DFT results

In3Ag5O4 (C2/m), at 3 GPa
functional: r²SCAN
V/N: 18.1 Å3/atom

CaMgAsI (Pmm2), +0.5% biaxial strain in the (001) plane
functional: MACE-MPA-0 (machine-learned potential)
V/N: 36.7 Å3/atom

CaTi2SnS6 (P4/mmm)
functional: PBE
V/N: 21.3 Å3/atom

FePtNi4 (P3m1), -0.5% biaxial strain in the (0001) plane
functional: EAM (force field)
V/N: 11.5 Å3/atom

ordered SrZr0.5Hf0.5O3 (Pmm2)
functional: PBEsol
V/N: 14.0 Å3/atom

ZrPtP2Cl2 (P2/m)
functional: PBE
V/N: 21.1 Å3/atom

Mo2STe3 (P3m1)
functional: rev-vdW-DF2
V/N: 23.2 Å3/atom

titanium orthosilicate (P63mc), -0.5% biaxial strain in the (0001) plane
functional: rigid-ion Morse (force field)
V/N: 19.9 Å3/atom

ordered Sn0.25Ge0.5Si0.25O2 (Pmmm), -1.5% biaxial strain in the (001) plane
functional: MACE-MPA-0 (machine-learned potential)
V/N: 9.8 Å3/atom

Cu2Sb-type dimanganese antimonide, -0.8% biaxial strain in the (001) plane
functional: SevenNet-l3i5 (machine-learned potential)
V/N: 16.4 Å3/atom
experiment: unstrained Mn2Sb (P4/nmm): volume 18.17 Å³/atom (diffraction)

ordered Sn0.25Si0.75O2 (Cmmm), -0.8% uniaxial strain along [001]
functional: LDA
V/N: 8.7 Å3/atom

FeNiB (Fmmm), -1% biaxial strain in the (010) plane
functional: PBE
V/N: 8.8 Å3/atom

YPb2TaO6 (P4/mmm), at 12 GPa
functional: MACE-MPA-0 (machine-learned potential)
V/N: 14.1 Å3/atom

rock-salt gallium mononitride (Fm-3m)
functional: GFN1-xTB (tight binding)
V/N: 11.0 Å3/atom
experiment: GaN (P63mc): volume 11.52 Å³/atom (diffraction)

ordered PbHf0.5Ti0.5O3 (P4/mmm)
functional: SevenNet-0 (machine-learned potential)
V/N: 13.5 Å3/atom

Sc5InN6 (P2/m)
functional: PBEsol
V/N: 11.4 Å3/atom

EuLaAu7 (R-3m)
functional: PBE+U
V/N: 22.2 Å3/atom

CuI (P3m1), -2% biaxial strain in the (0001) plane
functional: PBE+D3(BJ)
V/N: 25.0 Å3/atom
experiment: unstrained CuI (F-43m): volume 29.08 Å³/atom (diffraction)

TiPtCo2Si4 (Pm)
functional: PBEsol
V/N: 13.4 Å3/atom

In (Fm-3m)
functional: RPBE
V/N: 29.2 Å3/atom
experiment: In (I4/mmm): volume 26.02 Å³/atom (diffraction)

Sn6SeTe5 (P2/m)
functional: PBEsol
V/N: 30.3 Å3/atom

ordered GeS0.25Se0.5Te0.25 (Pm), +0.75% biaxial strain in the (001) plane
functional: rVV10
V/N: 26.1 Å3/atom

ordered In0.5Ga0.5N (Cm)
functional: MACE-MPA-0 (machine-learned potential)
V/N: 13.8 Å3/atom

cubic barium titanium oxide
functional: SevenNet-0 (machine-learned potential)
V/N: 13.1 Å3/atom
experiment: volume 13.14 Å³/atom (298 K, diffraction)

LiLaRu2O6 (P4/mmm), at 20 GPa
functional: PBE
V/N: 11.0 Å3/atom

B1 zirconium(IV) carbide
functional: r²SCAN
V/N: 13.1 Å3/atom
experiment: volume 12.98 Å³/atom (298 K, diffraction)

FeNi2 (Cmcm)
functional: PBEsol
V/N: 10.6 Å3/atom

sodium metagermanate (Cmc21), at 20 GPa
functional: PET-MAD-S 1.6+D3(BJ) (machine-learned potential)
V/N: 9.7 Å3/atom
experiment: Na2GeO3 (Cmc21) at ambient pressure: volume 13.78 Å³/atom (diffraction)

Ba2TiSnO6 (P4/mmm), +2.4% biaxial strain in the (001) plane
functional: SCAN
V/N: 13.8 Å3/atom

ordered In0.25Ga0.25Al0.5Sb (Cm)
functional: PET-MAD-S 1.6 (machine-learned potential)
V/N: 30.7 Å3/atom

Rh3AgB4 (Pmm2), +1.5% uniaxial strain along [001]
functional: PET-OMAD-S (machine-learned potential)
remark: doubtful: it relaxed to a cell whose proportions differ from the given one's by over 8%
V/N: 10.4 Å3/atom

magnesium monoxide (Fm-3m)
functional: PBE+D3
V/N: 9.6 Å3/atom
experiment: volume 9.35 Å³/atom (300 K, diffraction)